Calculated properties

orthorhombic Cs2Tl2Br3Cl3 [Fmm2]
functional: r2SCAN+D4
computed direct band gap: 1.513 eV

monoclinic InGaS3 [Cm], +1.5% biaxial strain in the (010) plane
functional: GW (G0W0@PBE)
computed E_gap: 1.75 eV
lab value: unstrained InGaS3 (P61): band gap 2.73 eV (imaging spectroscopic ellipsometry)

tetragonal TaSiAs [P4/nmm], +0.5% biaxial strain in the (001) plane
functional: DFT (PBEsol)
cell volume per atom: 16.0 A^3/atom
lab value: unstrained TaSiAs (P4/nmm): volume 16.03 Å³/atom (diffraction)

TaPtS4, 2D slab, +1.5% biaxial strain in its plane
functional: DFT (PBE)
wavenumber of the lowest-lying optical phonon at the Brillouin zone centre (negative if imaginary): -82.06 cm^-1

LiCrTiO4 [Imma], +2.4% biaxial strain in the (010) plane, other dimensions held
functional: MACE-MPA-0 (machine-learned potential)
energy difference ΔE with respect to the unstrained lattice: 8.989 meV per atom
average in-plane stress (tensile positive): 5.436 GPa

tetragonal Cs2Sr2BrCl5 [I4/mmm]
functional: DFT (PBEsol)
cell volume per atom: 36.3 A^3/atom

ordered ZrS0.25Se1.75, 2D slab, +1.5% biaxial strain in its plane
functional: WC
IP: 5.83 eV

TaW [Cmmm], -1.5% uniaxial strain along [010]
functional: MACE-MPA-0 (machine-learned potential)
cell volume per atom: 16.9 A^3/atom